{"formula": "Bi3Eu2", "sg": "No. 71", "xc": "DFT (r2SCAN)", "remark": "without LO-TO splitting", "top optical phonon [cm⁻¹]": 108}
{"formula": "GaGe2Sb", "sg": "I-42d", "xc": "DFT (PBEsol)", "volume [Å³ per atom]": 25.9}
{"formula": "NaHClBr", "sg": "Cm", "xc": "AM05", "calculated band gap [eV]": 4.69}
{"formula": "PtNiF6", "sg": "No. 148", "xc": "PBEsol+DMFT", "largest lasting moment of a d shell in the paramagnet [μB]": 1.908, "largest instantaneous moment of a d shell [μB]": 1.935}
{"formula": "LaAsTe", "sg": "No. 129", "xc": "AM05", "density of states within about 0.2 eV of the Fermi level [states/eV per atom]": 0.349}
{"formula": "β-Sn", "sg": "No. 141", "case": "uniaxial [001] strain of +1%", "xc": "DFT (LDA)", "density of states within about 0.2 eV of the Fermi level [states/eV per atom]": 0.490, "mean Fermi velocity [10⁵ m/s]": 12.24, "energy relative to the unstrained cell [meV/atom]": 0.556, "uniaxial stress, positive in tension [GPa]": 0.857}
{"formula": "BaAg2Ga", "sg": "R-3m", "xc": "DFT (r2SCAN)", "volume [Å³ per atom]": 26.6}
{"formula": "Al2AgSrSi", "sg": "No. 44", "xc": "DFT (PBEsol)", "remark": "doubtful: it relaxed to a cell whose proportions differ from the given one's by over 8%", "density of states within about 0.4 eV of the Fermi level [states/eV per atom]": 0.228}
{"formula": "Ba3Sr3B2P2O6", "sg": "P-6m2", "xc": "DFT (PBEsol)", "remark": "doubtful", "hole mass (harmonic mean over directions) [m_e]": 0.907}
{"formula": "Zn5MgSe4Te2", "sg": "No. 157", "xc": "SevenNet-l3i5 (machine-learned potential)", "energy of formation [eV per atom]": -0.70}
{"formula": "CuZnPb4O6", "sg": "No. 12", "case": "fixed Ba4ZnCuO6 cell", "xc": "DFT (PBEsol)", "net moment [μB per atom]": 0.08}
{"formula": "SnCuPdSc", "sg": "No. 216", "xc": "r2SCAN+SOC", "density of states within about 0.2 eV of the Fermi level [states/eV per atom]": 0.341, "mean Fermi velocity [10⁵ m/s]": 5.588}
{"formula": "CuRhYMg", "sg": "No. 216", "xc": "DFT (LDA)", "volume [Å³ per atom]": 16.9}
{"formula": "L10 NiMn", "lab value": "volume = 11.89 Å³/atom (diffraction)", "xc": "hybrid DFT (HSE06)", "volume [Å³ per atom]": 12.9}
{"formula": "ZnPbSeTe", "sg": "No. 160", "xc": "hybrid DFT (HSE06)", "calculated band gap [eV]": 1.25}
{"formula": "marcasite-type NiSe2", "sg": "Pnnm", "lab value": "NiSe2 (Pa-3): volume = 17.67 Å³/atom (diffraction)", "xc": "DFT (LDA)", "volume [Å³ per atom]": 16.9}